When tetragonal CuPd12Pt3 (space group P4/mmm, no. 123) is calculated with DFT-r2SCAN, the magnetisation is 0.27 T and the spin polarisation at Fermi level is -41 %.
When triclinic Cl8H2Pu (space group P-1, no. 2) is calculated with r²SCAN+rVV10, the magnetisation is 0.086 T.
When EuSi7N10 (space group Pc) is calculated with DFT-r2SCAN, the magnetisation is 0.38 T.
When monoclinic MnPZr (space group P2_1/m, no. 11) is calculated with DFT-r2SCAN, the magnetisation is 0.20 T and the spin polarisation at Fermi level is -22 %. Experimentally, MnPZr (orthorhombic TiNiSi-type, Pnma) has a saturation moment per atom of 0.6333 μB (single crystal, 50 K, magnetometry).
We ran DFT-r2SCAN on Co3Ta2Se8 (space group Pbam) and found that its magnetisation is 0.12 T and its spin polarisation at Fermi level is -100 %.
When triclinic C24H22CuN4O4 (space group P-1, no. 2) is calculated with r²SCAN+rVV10, the magnetisation is 0.023 T.
When cubic CsF12Hg3K4 (space group Im-3, no. 204) is calculated with DFT-r2SCAN, the magnetisation is 0.029 T and the spin polarisation at Fermi level is -100 %.
We ran DFT-r2SCAN on orthorhombic F8LaSr2 (space group Immm, no. 71) and found that its magnetisation is 0.076 T.
We ran DFT-r2SCAN on rhombohedral CoCr3Ti2 (space group R-3m, no. 166) and found that its magnetisation is 0.27 T and its spin polarisation at Fermi level is 6 %.
When NiPd2Cu2 (space group C2/m) is calculated with DFT-r2SCAN, the magnetisation is 0.19 T and the spin polarisation at Fermi level is -48 %.
We ran DFT-r2SCAN on monoclinic Ni4Pd2Pt3 (space group C2/m, no. 12) and found that its magnetisation is 0.51 T and its spin polarisation at Fermi level is -66 %.
When tetragonal AsCrPt5 (space group P4/mmm, no. 123) is calculated with DFT-r2SCAN, the magnetisation is 0.36 T and the spin polarisation at Fermi level is 78 %.